formula & space group & case & method & remark & result & lab value \\
\hline
intermetallic MnCo2Al5 & I4/mmm & - & PBEsol+DMFT & - & largest lasting moment of a d shell in the paramagnet 1.971 μB; largest instantaneous moment of a d shell 2.568 μB & - \\
barium lanthanum iron sulfide BaLa2FeS5 & I4/mcm & alternating spin-up and spin-down (101) planes & DFT-HSE06 & - & net moment 0.00 μB per atom & - \\
InAl3BP5 & R3m & - & DFT-HSE06 & doubtful: it includes the strain energy of another functional's geometry & energy of formation -0.37 eV per atom & - \\
Sr2AuAl & R3m & - & DFT-r2SCAN & - & density 4.603 g/cm³; mean distance to the nearest neighbour 2.979 Å; lattice constant a 4.539 Å; lattice constant c 24.22 Å; mean distance from the Au site to its 3 nearest neighbours 2.620 Å & - \\
intermetallic Sr2Pd4ZnPb3 & P-4m2 & - & WC & - & density of states within about 0.2 eV of the Fermi level 0.519 states/eV per atom & - \\
rubidium oxide Rb2O & Pnma & - & DD-r2SCANH & - & theoretical smallest direct gap 4.478 eV & - \\
cesium bromide CsBr3 & R-3m & - & DFT-r2SCAN & - & elastic constant C11 8.08 GPa; elastic constant C12 6.75 GPa; elastic constant C13 5.68 GPa; elastic constant C33 9.17 GPa; elastic constant C44 -0.53 GPa & - \\
MnSnGe & I4mm & spins up-up-down-down & DFT (LDA) & - & net moment 0.00 μB per atom & - \\
vanadium rhenium silicide V3Re4Si & Pmmm & - & PET-OMat-S (machine-learned potential) & - & volume 13.8 Å³ per atom & - \\
TiNiSi-type MnCoSi & - & ε_[010] = -1%, uniaxial & DFT-r2SCAN & - & lattice constant a 5.777 Å; lattice constant b 3.668 Å; lattice constant c 6.772 Å; density 6.570 g/cm³; mean distance to the nearest neighbour 2.337 Å; shortest distance from Si to its first shell of neighbours 2.237 Å & MnCoSi (Pnma): a = 5.835 Å (powder, Guinier X-ray diffraction, on the paper's own axes) \\
In2GeTe4 & I-4m2 & - & DFT-PBEsol & - & density of states within about 0.2 eV of the Fermi level 0.588 states/eV per atom & - \\
intermetallic Nb3W5 & Im-3m & (001) biaxial strain, ε = -3.6% & PBEsol+DMFT & - & largest lasting moment of a d shell in the paramagnet 0.045 μB; largest instantaneous moment of a d shell 1.697 μB; mass enhancement of the quasiparticles 1.024 & - \\
intermetallic Mg3HfTi2Ag6 & Cmmm & ε_[100] = -2%, uniaxial & DFT-r2SCAN & - & volume 17.9 Å³ per atom & - \\
intermetallic FePd4 & I4/m & magnetic ordering: UUD & DFT (LDA) & - & net moment 0.28 μB per atom & - \\
ZnCu2SiTe3S & Pc & - & TASK & doubtful & mean electron mass 0.22 electron masses & - \\
Ti8Al4CN3 & P-3m1 & -3% uniaxial strain along [1-100] & DFT-r2SCAN & - & density of states within about 0.4 eV of the Fermi level 0.416 states/eV per atom; energy relative to the unstrained cell 11.76 meV/atom; uniaxial stress, positive in tension -9.703 GPa & - \\
lead scandium zirconium oxide PbSc2ZrO6 & R32 & - & G0W0+BSE & - & refractive index at 589 nm with excitons 2.488 & - \\
Gd2CN2O2 & P-3m1 & +1.5% biaxial strain in the (0001) plane, other dimensions held & DD-RSH-CAM & - & theoretical band gap 5.76 eV & - \\
molybdenum carbide Mo6C5 & C2/m & - & optB86b-vdW & - & density of states within about 0.4 eV of the Fermi level 0.590 states/eV per atom & - \\
barium platinum fluoride Ba2PtF6 & I4/mmm & - & DFT-r2SCAN & - & volume 16.0 Å³ per atom & - \\
hafnium tungsten titanium carbide HfWTi3C5 & R3m & under 2 GPa & DFT-PBEsol & - & density of states within about 0.2 eV of the Fermi level 0.254 states/eV per atom & - \\
BaGe7P12 & R-3 & (0001) biaxial strain, ε = -2% & TASK & - & theoretical band gap 1.64 eV & unstrained BaGe7P12 (R-3): band gap = 1.6 eV (powder, diffuse reflectance) \\
intermetallic Sr2Au10AlGa & P-4m2 & ε_[001] = -3%, uniaxial & DFT-PBEsol & doubtful & energy relative to the unstrained cell 9.093 meV/atom & - \\
FeB-type TiSi & Pnma & applied [010]–[001] shear of +4.5% & r2SCAN+D3(BJ)-ATM & - & theoretical band gap 0.00 eV & unstrained TiSi (Pnma): band gap = 0 eV (metallic, no gap) \\